DFT results

monoclinic HfInC2 (space group P2/m) by DFT-PBEsol -> density 10.14 g/cm3, average nearest-neighbor distance ⟨dNN⟩ 2.313 angstrom, cell length a 5.658 angstrom, b 3.364 angstrom, cell length c 8.193 angstrom, angle β between the conventional lattice vectors a and c 91.23 degrees
cubic Cu3Ni (space group Pm-3m) by DFT-PBEsol -> volume 11.1 Å3/atom
3C-silicon carbide (space group F-43m), (110) surface plane, 12.3 Å film, hydrogen-capped by DFT-r2SCAN -> E_vac − E_VBM 5.25 eV
rhombohedral indium(III) sulfide (space group R-3c), (0001) surface plane, 8.9 Å film by DFT-PBEsol (remark: doubtful: it includes the strain energy of another functional's geometry) -> surface energy σ 0.10 J/m²
tetragonal HfTiN2 (space group P4/mmm) by DFT-PBEsol -> density of states within about 0.2 eV of the Fermi energy 0.393 states/eV per atom, average electron speed at the Fermi level 7.633 10⁵ m/s
rock-salt potassium chloride, (001) surface plane, 15.6 Å film by PBE+D3(BJ) (remark: doubtful: it includes the strain energy of another functional's geometry) -> surface energy σ 0.23 J/m²; vs experiment: surface energy = 0.11 J/m² ((001) face, extrapolated to 0 K, cleavage or contact angle)
W2GeSi3 (space group Cmmm), neutral Si vacancy (next to 2 Ge, 3 Si and 5 W), 24-atom cell by DFT-PBEsol -> density of states within about 0.4 eV of the Fermi energy 0.331 states/eV per atom
t-zirconium dioxide, (100) surface plane, 9.0 Å film by DFT-PBE (remark: doubtful: it includes the strain energy of another functional's geometry) -> surface energy σ 1.31 J/m²; vs experiment: ZrO2 (tetragonal, P42/nmc): mean surface energy = 0.9 J/m² (powder, nanostructure, surface enthalpy, nanocrystalline, area from XRD crystallite size, oxide melt solution calorimetry)
monoclinic Ga3AlAs4 (space group Cm), (010) surface plane, 10.2 Å film by DFT-PBE -> E_vac − E_VBM 5.19 eV
HfZrO3Te, neutral O vacancy (site 3 of 3) in a sheet, 24-atom cell by DFT-PBEsol -> thickness t measured between outermost atomic centres 5.718 angstrom, mean outward relaxation of the nearest neighbours around the defect 0.002 angstrom, maximum host-atom displacement 0.043 angstrom
monoclinic Cs2LiSbI4Br2 (space group Pm) by DFT-PBE -> formation energy -1.19 eV atom⁻¹
orthorhombic LiC (space group Immm), (010) surface plane, 7.2 Å film by DFT-PBEsol -> surface energy σ 0.95 J/m²
tetragonal sodium tetraselenophosphate (space group P-421c), (100) surface plane, 14.7 Å film by DFT-PBE -> E_vac − E_VBM 5.39 eV
orthorhombic WGeSi (space group Cmcm) by DFT-r2SCAN -> density of states within about 0.2 eV of the Fermi energy 0.126 states/eV per atom
rhombohedral W6Mo (space group R-3), (11-20) surface plane, 6.0 Å film by MS2 (remark: doubtful: it includes the strain energy of another functional's geometry) -> surface energy σ 4.09 J/m²
2H-MoSe2 (space group P63/mmc), neutral Mo interstitial, 24-atom cell by GFN1-xTB (tight binding) -> calculated HOMO-LUMO energy gap ΔEHL 0.000 eV
NaCl-type indium(III) phosphide, (110) surface plane, 9.7 Å film by DFT-PBEsol -> density of states within about 0.2 eV of the Fermi energy 0.541 states/eV per atom
rhombohedral Sr2LaRuO6 (space group R-3), neutral oxygen monovacancy, 30-atom cell by DFT-PBE (remark: not the ground state) -> cell spin magnetic moment 5 μ_B, maximum local spin moment 1.577 μ_B
orthorhombic TaMo2ReS8 (space group Pmm2), neutral tantalum-on-molybdenum antisite defect (site 2 of 2), 24-atom cell, from the pure elements by optB88-vdW -> formation enthalpy -0.75 eV
WTiC2, (11-20) slab, about 8 Å thick ({110} on the underlying cubic axes), with Nb for the outermost Ti by DFT-PBEsol -> average nearest-neighbor distance ⟨dNN⟩ 2.092 angstrom, thickness t measured between outermost atomic centres 6.296 angstrom, nearest-neighbour distance from a substitution site to the rest of the slab 2.086 angstrom
PdNiGeSi (space group P21), (001) surface, 16.7 Å film by DFT-r2SCAN (remark: doubtful: the cells may differ in a second way, such as a distortion that only some of them made, so their differences needn't come from the stated change) -> surface energy σ 0.90 J/m²
B20 cobalt monosilicide, (001) surface plane, 13.2 Å film by DFT-r2SCAN -> vacuum work function 4.57 eV; vs experiment: CoSi (P213): work function = 4.87 eV (polycrystal)
rhombohedral GeScSbSe4 (space group R3m) by vdW-DF-cx -> volume 24.6 Å3/atom
alpha-PbF2 (space group Pnma), (010) surface, 5.8 Å film by DFT (LDA) (remark: doubtful: it includes the strain energy of another functional's geometry) -> surface energy σ 0.47 J/m²
tetragonal NiFe (space group P4/nmm), (100) surface plane, 3.7 Å film by EAM (force field) -> surface energy σ 2.01 J/m²
tetragonal zirconium silicon sulfide (space group P4/nmm) by LAK -> calculated VBM–CBM gap 0.00 eV; vs experiment: band gap = 0 eV (tetragonal layered, metallic, no gap)
monoclinic Ta2WS6 (space group Cm) by DFT (LDA) -> density of states within about 0.2 eV of the Fermi energy 0.543 states/eV per atom
Ta2NbC3 (space group I4/mmm), (001) surface, 13.4 Å film by PET-OMat-S (machine-learned potential) -> surface energy σ 1.13 J/m²
MgZn3O4 (space group P-43m) by DFT-PBE -> volume 12.3 Å3/atom
cuprite-type silver(I) oxide, (111) surface plane, 8.1 Å film by DFT (LDA) -> EA 5.01 eV
AlRu (space group R-3m) by DFT-PBEsol -> density 8.066 g/cm3, average nearest-neighbor distance ⟨dNN⟩ 2.576 angstrom, mean interatomic distance between aluminum and its 8 nearest neighbouring atoms 2.577 angstrom; vs experiment: AlRu (B2, Pm-3m): density = 7.95 g/cm³
orthorhombic Si3GeSn2 (space group Imm2), (100) surface plane, 4.2 Å film, hydrogen-capped by DFT-HSE06 -> EA 3.19 eV